Calculated properties

compound & space group & system & lab value & functional & remark & highest optical phonon frequency at Γ [cm⁻¹] \\
\hline
ordered Sn0.25Ge0.75 & P-3m1 & - & - & GFN1-xTB (tight binding) & without LO-TO splitting & 245 \\
PbOS & P4/nmm & - & - & DFT (LDA) & without LO-TO splitting & 536 \\
half-Heusler HfNiSn & F-43m & -3% uniaxial strain along [111] & - & PET-MAD-S 1.6 (machine-learned potential) & without LO-TO splitting & 251 \\
Cd2HfPbO6 & I4/m & - & - & SevenNet-0 (machine-learned potential) & without LO-TO splitting & 783 \\
ordered Cd0.5Zn0.5Cl2 & C2/m & - & - & r²SCAN+D3(BJ) & without LO-TO splitting & 249 \\
ordered Cd0.5Zn0.5S & P-4m2 & - & - & r²SCAN+D3(BJ)-ATM & without LO-TO splitting & 313 \\
Hg2STe & P3m1 & - & - & Stillinger-Weber (force field) & without LO-TO splitting & 329 \\
NiSi & P2_13 & on the lattice of IrSi & NiSi (Pnma): highest zone-centre phonon = 398 cm⁻¹ (film, Raman scattering at room temperature) & DFT-PBE & without LO-TO splitting & 310 \\
NaHF2 & R-3m & -3.6% uniaxial strain along [0001], other dimensions held & unstrained NaHF2 (R-3m): highest zone-centre phonon = 1500 cm⁻¹ (A2u, HF2 asymmetric stretch, broad band, vibrational and neutron spectroscopy) & PBE+D3(BJ) & doubtful; without LO-TO splitting & 1739 \\
NbSi7C8 & P3m1 & - & - & SevenNet-l3i5 (machine-learned potential) & without LO-TO splitting & 883 \\
WO3 & Ama2 & on the lattice of CrO3 & - & PBE+D3(BJ) & without LO-TO splitting & 1021 \\
WMo & Cmmm & -4.5% biaxial strain in the (001) plane & - & PET-OMat-S (machine-learned potential) & without LO-TO splitting & 244 \\
Pt7Ni & P2/m & - & - & MEAM (force field) & without LO-TO splitting & 206 \\
ZnSiN2 & P3m1 & +2.4% biaxial strain in the (0001) plane, other dimensions held & - & PET-OMat-S (machine-learned potential) & without LO-TO splitting & 966 \\
InGaAlP3 & Cm & - & - & DFT (r2SCAN) & without LO-TO splitting & 428 \\
ordered Sc0.5In0.5N & P4/mmm & -3% uniaxial strain along [110], other dimensions held & - & PW91 & without LO-TO splitting & 499 \\
CSi3 & P3m1 & +1% uniaxial strain along [0001], other dimensions held & - & Tersoff (force field) & without LO-TO splitting & 841 \\
ordered Sn0.1Si0.9 & I-4 & on the lattice of GeSi9 & - & DFT (r2SCAN) & without LO-TO splitting & 531 \\
ScLuO3 & P3m1 & - & - & SevenNet-l3i5+D3(BJ) (machine-learned potential) & without LO-TO splitting & 538 \\
ZrMoCSi & R3m & - & - & PET-MAD-S 1.6 (machine-learned potential) & without LO-TO splitting & 623 \\
GaP & R-3m & +1% biaxial strain in the (11-20) plane & unstrained GaP (zinc blende, F-43m): highest zone-centre phonon = 367 cm⁻¹ (Raman spectroscopy) & DFT (r2SCAN) & without LO-TO splitting & 454 \\
CaMg2Sb2 & P-3m1 & on the lattice of CaMg2Bi2 & - & DFT-PBEsol & without LO-TO splitting & 233 \\
Ge5Si & P-3m1 & -2% biaxial strain in the (0001) plane & - & DFT-PBEsol & without LO-TO splitting & 402 \\
zincblende ZnS & F-43m & +2% biaxial strain in the (111) plane, other dimensions held & unstrained ZnS (F-43m): highest zone-centre phonon = 277 cm⁻¹ (Raman scattering at room temperature) & WC & without LO-TO splitting & 273 \\